| formula | symmetry | system | functional | remark | result | experiment |
|---|---|---|---|---|---|---|
| CdI2-type silicon(IV) sulfide | P-3m1 | at a pressure of 1.5 GPa | rev-vdW-DF2 | without LO-TO splitting | top zone-centre optical mode 562 cm⁻¹ | SiS2 (bulk chain structure of edge-sharing tetrahedra, Ibam) at ambient pressure: highest zone-centre phonon = 630 cm⁻¹ (Raman) |
| Zr2Cu2GeSiAs2 | P-4m2 | - | PET-MAD-S 1.6 (machine-learned potential) | - | C44 65.21 GPa; polycrystalline Poisson's ratio ν (Hill average) 0.246; polycrystalline longitudinal sound velocity 5.265 km s⁻¹; speed of sound (shear waves, polycrystal) 3.056 km s⁻¹; Debye temperature from elastic constants 396.9 K | - |
| 2H-tungsten(IV) selenide | - | - | rVV10 | - | average volume per atom 21 Å³/atom | volume = 20.26 Å³/atom (diffraction) |
| Ba2TiNbO6 | Fm-3m | - | r²SCAN | - | average volume per atom 13 Å³/atom | - |
| ZrTa5C6 | P-3m1 | - | r²SCAN | - | ab-plane electron-phonon resistivity at 300 K 24.64 μΩ·cm; phonon resistivity ρ_ph parallel to c at T = 300 K 26.21 μΩ·cm; electron-phonon coupling constant λ 0.834; electron mean free path λ (300 K) 3.980 nm | - |
| YScNb2O8 | P2 | - | r2SCAN+D3(BJ) | doubtful | effective mass of electrons 2.44 m0 | - |
| Al5N3PAs | Imm2 | - | GGA-PBEsol | - | formation enthalpy -0.8 eV per atom | - |
| BaRh2Ga3 | P6/mmm | - | LDA | doubtful: it includes the strain energy of another functional's geometry | formation enthalpy -0.5 eV per atom | - |
| Cd4S3O | Cm | - | HSEsol | - | calculated VBM–CBM gap 1.2 eV | - |
| Cu2AlBS4 | I-4 | -0.8% biaxial strain in the (001) plane | HISS | - | average volume per atom 16 Å³/atom | - |
| Zr2MoTiSi4 | Pm | - | r²SCAN | - | average volume per atom 16 Å³/atom | - |
| tellurium(VI) oxide (TeO3) | P6322 | - | r²SCAN | - | frequency of the lowest Γ-point optical mode (negative values denote imaginary frequencies) 224.1 cm⁻¹; direction-averaged lattice contribution to the thermal conductivity at 300 K 46.11 W m-1 K-1; lattice thermal conductivity perpendicular to the c axis at 300 K 33.23 W m-1 K-1; κ_L along the c axis at 300 K 71.88 W m-1 K-1; mean phonon thermal conductivity κ_ph at 300 K, excluding phonon-isotope scattering 48.08 W m-1 K-1 | - |
| Cs2RbSbF6 | R3 | - | r²SCAN | - | highest Gamma-point phonon wavenumber of the calculated cell 460.3 cm⁻¹; alloy formation enthalpy from the R3 parent compounds Rb3SbF6 and Cs3SbF6 -4.891 meV/atom | - |
| MgLaGe2 | P4/mmm | on the lattice of MgLaSn2 | r²SCAN | without LO-TO splitting | top zone-centre optical mode 173 cm⁻¹ | - |
| Ba2ZnCuP2 | P-6m2 | - | HSE | - | average volume per atom 24 Å³/atom | - |
| SrO3 | Aea2 | lattice fixed to that of CaO3 | HSE | - | mean NN distance 1.663 angstrom; average Sr-site bond length (12 nearest neighbors) 2.659 angstrom | - |